tetragonal Sr₂ScTaO₆ (strontium scandium tantalum oxide) (I4/m) by HSE06 hybrid DFT -> calculated band gap 5.05 eV
rhombohedral intermetallic Na₂Mg₁₁Ga₆ (R3̄m) by r2SCAN meta-GGA -> width of the hyperbolic range of photon energy 0.00 eV, chroma C* 1, lightness L* 90, redness a* 1, yellowness b* 1, least plasma energy over polarisations 4.73 eV
orthorhombic ordered TlI₁.₅Br₀.₅ (Cmcm) by r²SCAN+rVV10 -> density 5.83 g/cm³, cohesive energy 2.27 eV/atom
hexagonal Tl₃CuSn₂S₆ (thallium copper tin sulfide) (P6₃) by a learned potential, harmonic, on a structure that the potential relaxed and DFT didn't -> lowest optical phonon at Γ (negative if imaginary) by a learned potential 28 cm⁻¹, highest phonon at Γ without the LO shift by a learned potential 317 cm⁻¹, lowest phonon among the waves that double the cell (negative if imaginary) by a learned potential 19 cm⁻¹, most imaginary phonon (negative, or 0 if there is none) by a learned potential 0 cm⁻¹, top of the phonon spectrum by a learned potential 318 cm⁻¹, mean phonon frequency by a learned potential 156 cm⁻¹
triclinic Li₅VSi₂O₉ (P1) by r2SCAN meta-GGA -> electronic permittivity by r2SCAN 2.75
AgAu5 (P4/mmm) by r2SCAN meta-GGA -> volume 17.5 Å³ per atom
orthorhombic UTiV₂O₁₀ (uranium titanium vanadium oxide) (Fddd) by r2SCAN meta-GGA -> density 5.28 g/cm³, cohesive energy 6.32 eV/atom
SnO2 (I4/m) by r2SCAN meta-GGA -> volume 15.1 Å³ per atom [observed: SnO2 (P42/mnm): volume = 11.92 Å³/atom (diffraction)]
trigonal La₂GeI₂ (P3̄m1) by r²SCAN+D4 -> density 5.24 g/cm³, energy above competing phases -19 meV/atom
rhombohedral CaSmCuCoO₆ (R3) by PBEsol, harmonic -> lowest optical phonon at Γ (negative if imaginary) by PBEsol 59 cm⁻¹, highest phonon at Γ without the LO shift by PBEsol 621 cm⁻¹, lowest phonon among the waves that double the cell (negative if imaginary) by PBEsol 56 cm⁻¹, most imaginary phonon (negative, or 0 if there is none) by PBEsol 0 cm⁻¹, top of the phonon spectrum by PBEsol 636 cm⁻¹, mean phonon frequency by PBEsol 301 cm⁻¹
tetragonal ScRh₂B₂C (I4/mmm) by r2SCAN meta-GGA -> volume 11.7 Å³ per atom
orthorhombic (NO₂)PF₆ (Cmmm) by optB86b-vdW -> energy of formation -1.89 eV per atom